First-principles data

Crystal & Space group & Case & Functional & V/N [Å3/atom] & experimental value \\
\hline
tetragonal Mg$_3$RuAu$_2$ intermetallic & P4/mmm & - & PET-OMat-S (machine-learned potential) & 17.0 & - \\
monoclinic C$_{16}$H$_6$S$_6$ & C2/c & at p = 3 GPa & r²SCAN+D3(BJ)-ATM & 11.1 & C16H6S6 (C2/c) at ambient pressure: volume 12.73 Å³/atom (160 K, diffraction) \\
orthorhombic PtZn$_7$Ni intermetallic & Fmm2 & - & HSE & 14.0 & - \\
monoclinic LiP$_3$O$_8$ & C2/m & - & SevenNet-0 (machine-learned potential) & 11.9 & - \\